First-principles data

TiMo2ReS8 (space group Imm2) (+1% uniaxial strain along [100]) was studied in GFN1-xTB (tight binding) (remark: doubtful: it relaxed to a cell whose proportions differ from the given one's by over 8%), where its density of states within about 0.4 eV of the Fermi level equals 0.286 states/eV per atom, its energy relative to the unstrained cell equals 0.629 meV/atom and its uniaxial stress, positive in tension equals 1.159 GPa.
Cr6GaPb (space group Pm-3) was studied in PBE, where its density equals 9.066 g/cm³, its mean distance to the nearest neighbour equals 2.229 Å, its lattice constant a equals 4.760 Å and its mean distance from the Cr site to its 14 nearest neighbours equals 2.771 Å.
ordered Hg0.5Zn0.5S0.5Se0.5 (space group R3m) was studied in LAK, where its theoretical smallest direct gap equals 0.363 eV.
spinel ZnIn2O4 (-2% uniaxial strain along [110]) was studied in PBEsol, where its mean electron effective mass equals 0.18 m_e.
Within SevenNet-0 (machine-learned potential), Pd3Au2CuSn2 (space group Pmm2) is found to have a formation energy of -0.3 eV/atom.
Within PBE, ordered Cd0.5Zn0.5S0.75Se0.25 (space group P3m1) is found to have a theoretical smallest direct gap of 1.084 eV.
Within PBEsol, DyZnTl (space group P6_3/mmc) (on the lattice of LaZnTl) is found to have a mean distance to the nearest neighbour of 2.944 Å and a mean distance from the Dy site to its 12 nearest neighbours of 3.353 Å.
Within PBEsol, body-centered cubic V is found to have a density of states within about 0.2 eV of the Fermi level of 1.714 states/eV per atom, a mean Fermi velocity of 4.092 10⁵ m/s and a melting point of 2172 K. When it is measured, the melting point is 2183 K (CRC Handbook value).
Hf2ZrSi3N8 (space group P1) (-2% biaxial strain in the (010) plane) was studied in MACE-MPA-0+D3(BJ) (machine-learned potential), where its volume equals 11 Å³/atom.
Within r2SCAN, cubic CaTiO3 (space group Pm-3m) (at 12 GPa) is found to have a lattice constant a of 3.788 Å, a density of 4.152 g/cm³, a mean distance to the nearest neighbour of 2.051 Å, a shortest distance from Ti to its first shell of neighbours of 1.894 Å, a longest distance from Ti to its first shell of neighbours of 1.894 Å and a change in volume of -5.352 %. When CaTiO3 (cubic perovskite, Pm-3m) at ambient pressure is measured, a = 3.897 Å (high-temperature phase, above 1634 K). When CaTiO3 (orthorhombic perovskite, Pnma) at ambient pressure is measured, the density is 4.03 g/cm³ (from X-ray cell).
MgTiO3 (space group C2/m) (+3% biaxial strain in the (001) plane, other dimensions held) was studied in r2SCAN, where its mean distance to the nearest neighbour equals 1.922 Å, its shortest distance from O to its first shell of neighbours equals 1.777 Å and its longest distance from O to its first shell of neighbours equals 2.441 Å.
Within RPBE+SOC, PtPdSi2 (space group Pmn2_1) (-4.5% uniaxial strain along [100]) is found to have a density of states within about 0.2 eV of the Fermi level of 0.288 states/eV per atom.